How well do first-principles methods describe KY(SeO3)2 (Pnma)?

### Density
| source | value | notes |
|---|---|---|
| expt. | 3.831 g/cm³ | calculated from X-ray cell |
| r²SCAN | 3.78 g/cm³ | calculated |

### Volume
| source | value | notes |
|---|---|---|
| expt. | 16.55 Å³/atom | 298 K, diffraction |
| r²SCAN | 16.77 Å³/atom | calculated |